Compound; Symmetry; Case; Theory; Remark; Result; experimental value
silicon monoselenide; Cmc2₁; -; RPA@r2SCAN; -; enthalpy of formation -0.35 eV atom⁻¹; -
Ni₂Mo₃O₈; P6₃mc; uniaxial strain ∥ [0001]: +2%; DFT-PBEsol; doubtful: a label or description may not fit the structure that was computed; computed band-gap energy 0.00 eV; unstrained Ni2Mo3O8 (polar hexagonal A2Mo3O8 (kamiokite type), P63mc): band gap 1.7 eV (single crystal, optical transmittance)
MgLa3O; Pmmm; -; DFT-PBEsol; -; computed band-gap energy 0.00 eV; -
Nd₂FeCoO₆; P4/mmm; -; DFT-PBEsol; -; largest on-site spin moment 2.942 Bohr magnetons; -
Ag₂Cu₂Al; Imm2; -3% strain along [100], no Poisson relaxation; DFT-PBEsol; doubtful; energy relative to the unstrained structure 7.795 meV atom⁻¹; -
ordered Ga₀.₂₅Al₀.₇₅P; Pmm2; +0.75% equibiaxial strain in (100); GFN1-xTB (tight binding); -; V/N 21.9 Å³ per atom; -
TaNbW4Mo2; P-4m2; -; SCAN; -; computed band-gap energy 0.00 eV; -
RuIrAg₃Al₅; Cm; keeping the RuIrCu₃Al₅ lattice; hybrid DFT (HSE06); -; density of states N(E) averaged over approximately EF ± 0.2 eV 0.225 states/eV per atom; -